DFT results

r2SCAN run on Zn4Se3S in No. 121 finished: volume per atom = 22 Å3/atom
r2SCAN run on ScSbS3 in Pnma finished: volume per atom = 24 Å3/atom
r2SCAN run on Nb12WO33 in No. 5 finished: volume per atom = 14 Å3/atom
r²SCAN+rVV10 run on Cs2HgTe in No. 225 finished: volume per atom = 43 Å3/atom
r2SCAN run on CaSb2H2F14 in No. 14 finished: volume per atom = 14 Å3/atom; vs expt.: volume = 14.18 Å³/atom (diffraction)
r²SCAN0 run on Cs24LaPr7O24 in No. 8 finished: volume per atom = 28 Å3/atom
r2SCAN run on CaCoO2 in No. 63 finished: volume per atom = 12 Å3/atom
r²SCANh run on CoGa2O4 (cobalt gallate) in No. 227 finished: volume per atom = 10 Å3/atom
r2SCAN run on HoRhSb in No. 62 finished: volume per atom = 21 Å3/atom
r2SCAN run on ZrTaP in Pnma finished: volume per atom = 17 Å3/atom
HSE06 run on Li6Nb2O7 in P-1 finished: volume per atom = 10 Å3/atom
r2SCAN run on CdGaON in No. 29 finished: volume per atom = 13 Å3/atom